Computed values

zincblende silver(I) bromide by DFT-PBE (remark: doubtful) => ε_s 7.6; vs measured: AgBr (face centered cubic, Fm-3m): static permittivity = 13.1
Mn4Pd2AlBi (space group Cm) by DFT-PBE (remark: not the ground state) => net spin moment 1.73 μB/atom
MnSnSe3 (space group R3), +2% axial strain in the [0001] direction by DFT-PBEsol => calculated bandgap 0.00 eV
HfWO5 (space group Pmn2_1) by DFT-PBEsol => mass per unit volume 7.410 g/cc, mean nearest-neighbour (NN) spacing 1.888 Å, a 3.824 Å, unit cell dimension b 3.912 Å, lattice parameter c 13.25 Å, average first-shell bond length around the Hf site 1.972 Å
HfZrNb2O8 (space group P-4m2), ε_biax = -1.5% in the (001) plane by DFT-r2SCAN => calculated bandgap 0.00 eV
Ge2Sc2Te5 (space group Cm) by DFT-HSE06 => calculated direct band gap 1.743 eV
ordered Hf0.5Zr0.5 (space group Cm) by PET-MAD-S 1.6 (machine-learned potential) => cell volume per atom 23.1 Å³ per atom
LaAlS3 (space group I-4m2) by PBE+D3(BJ) => lowest optical-branch frequency at the BZ center (negative for an imaginary mode) 15.64 cm^-1
ScGe2SbS5, 2D sheet, +1% uniaxial strain along the shortest lattice vector by DFT-r2SCAN => calculated direct band gap 1.003 eV
HgCd3S2Se2 (space group P3m1), ε_biax = +1% in the (0001) plane by Stillinger-Weber (force field) (remark: without LO-TO splitting) => top zone-centre optical mode 353 cm^-1
InAlP2 (space group P-4m2), +1.6% biaxial strain in the (001) plane, other dimensions held by DFT-PBE => energy relative to the unstrained structure 5.417 meV atom⁻¹, average in-plane stress (tensile positive) 2.407 GPa
alpha-Sn (space group Fd-3m), at 3 GPa by optB88-vdW => cell volume per atom 34.8 Å³ per atom; vs measured: Sn (Fd-3m) at ambient pressure: volume = 34.19 Å³/atom (diffraction)
Cd2V3O8 (space group C2/m) by PBE+U => a 11.07 Å, unit cell dimension b 6.192 Å, lattice parameter c 4.994 Å, lattice angle β of the conventional cell 109.9 °
HfZrVN3 (space group P3m1) by WC (remark: doubtful) => calculated bandgap 0.00 eV
ScHfSi (space group P6_3/mmc) by MACE-MPA-0 (machine-learned potential) => G_H 52.62 GPa, Young's modulus (Voigt–Reuss–Hill average) 136.0 GPa, C11 157.6 GPa, C12 95.89 GPa, C13 58.11 GPa, C33 245.5 GPa
PdFeCoNi (space group Pmmm) by DFT-PBE => a 3.621 Å, unit cell dimension b 3.635 Å, lattice parameter c 3.754 Å, mass per unit volume 9.403 g/cc, mean nearest-neighbour (NN) spacing 2.566 Å
ordered W0.5Mo0.5O3 (space group Amm2) by vdW-DF-cx => cell volume per atom 12.5 Å³ per atom
KCoO4 (space group I4_1/a) by AM05 => cell volume per atom 16.5 Å³ per atom
Ge5Si (space group Imm2) by HSE06@PBE => calculated direct band gap 1.197 eV
ordered Sc0.5In0.5N (space group P4/mmm) by HSE03 => calculated direct band gap 1.929 eV
cadmium metaarsenate (space group P-31m) by DFT (LDA) (remark: doubtful: it includes the strain energy of another functional's geometry) => E_form -1.51 eV/atom
L10 NiFe (space group P4/mmm), +0.5% biaxial strain in the (001) plane by DFT-PBE => lowest optical-branch frequency at the BZ center (negative for an imaginary mode) 203.8 cm^-1
FePt3Ni2 (space group P2/m), ε_biax = -1.6% in the (001) plane by PET-OMat-S (machine-learned potential) => cell volume per atom 13.0 Å³ per atom
WTaGeSi3 (space group P4mm), [100]–[001] shear strain: +6.75% by PET-OMat-S (machine-learned potential) => energy relative to the unstrained structure 33.02 meV atom⁻¹, shear stress component 10.70 GPa
ordered Cd0.25Zn0.75Te (space group P3m1) by DFT-PBE => bulk modulus 41 GPa
CuGaSeTe (space group I2_12_12_1) by DFT-r2SCAN => E_form -0.44 eV/atom
ZrMoWTiO8 (space group Pm) by DFT-PBEsol => cell volume per atom 11.4 Å³ per atom
CrTiNbN3 (space group P-3m1), P-3m1 ordered phase, 33% dissimilar pairs by DFT-PBEsol => E_form -1.24 eV/atom
InSe, sheet by PET-MAD-S 1.6 (machine-learned potential) => lowest optical-branch frequency at the BZ center (negative for an imaginary mode) 33.59 cm^-1
CrMnB8 (space group C2/m) by DFT (LDA) (remark: doubtful: it includes the strain energy of another functional's geometry) => E_form -0.33 eV/atom
LiO4I, 2D sheet by PBE0@PBE => electron affinity (EA) 4.66 eV
Pb4As2O (space group I4/mmm) by MACE-MPA-0 (machine-learned potential) => cell volume per atom 26.5 Å³ per atom